Calculated properties

1. rhombohedral Mn1 O4 Ru8 Ti3 Zr12 (R-3m): r²SCAN largest atomic moment 3.38 μB, magnetisation 0.00 T, size of the spin polarisation at Fermi level 0.00 %, lead of parallel spins over the best other order -9 meV per magnetic atom
2. monoclinic Ge1 K10 Mg1 S20 Sc8(010) surface (P2): r²SCAN surface energy 0.20 J/m2
3. orthorhombic Ag4 Ni1 Pa1 (Cmcm): r²SCAN (remark: the magnetic order is undecided) largest atomic moment 0.37 μB, magnetisation 0.06 T, size of the spin polarisation at Fermi level 12 %, lead of parallel spins over the best other order -1 meV per magnetic atom
4. NaMnAlO3 (R3m): r2SCAN+U density 4.08 g/cm³, energy above competing phases 92 meV/atom
5. triclinic Lu4 O5 (P1): r²SCAN energy of formation -3.49 eV/atom
6. monoclinic Cl3 Cr1 H4 N1 (Cc): HSE06+D3 computed band gap 2.81 eV
7. FeIr (I41/amd): r²SCAN shear modulus 110 GPa, Young's modulus 286 GPa
8. monoclinic Ag1 Bi1 O4 Ru1 (P21): r2SCAN+rVV10 net moment 0.02 μB/atom
9. cubic Al1 Ga1 Li6 Mg6 P8 (F-43m), gap: own, wavelength: 1030, thickness: 500: r2SCAN with independent particles and r2SCANh's gap, at 1030 nm refractive index at 1030 nm, if that lies below the direct gap 2.58, birefringence at 1030 nm, if that lies below the direct gap 0.000
10. tetragonal Pd9 Te1 (P4/nmm): r²SCAN computed band gap 0.00 eV
11. orthorhombic Co2 Si1 Ti1 (Pnma): r²SCAN energy of formation -0.45 eV/atom; vs experiment: Co2 Si1 Ti1 (Fm-3m): formation enthalpy = -245.6 kJ/mol (powder, 298 K, high-temperature direct synthesis calorimetry)
12. tetragonal Be5 Ni5 Rh6 (P4/mmm): r²SCAN computed band gap 0.00 eV
13. Sc2Ge2Te5 (P-3m1): r2SCAN+rVV10 energy of formation -0.77 eV/atom
14. orthorhombic Be1 Mn1 O2 (Pna21): HSE06 largest atomic moment 4.00 μB, magnetisation 0.00 T, lead of parallel spins over the best other order -169 meV per magnetic atom
15. zinc silicate-II: evGW0 from r2SCAN least direct gap by evGW0 6.18 eV; vs experiment: Zn2SiO4 (willemite, R-3): band gap = 5.4 eV
16. tetragonal Al1 H2 Mn8 Sc1 Ti6 (P4/mmm): r²SCAN largest atomic moment 3.06 μB, magnetisation 0.68 T, size of the spin polarisation at Fermi level 43 %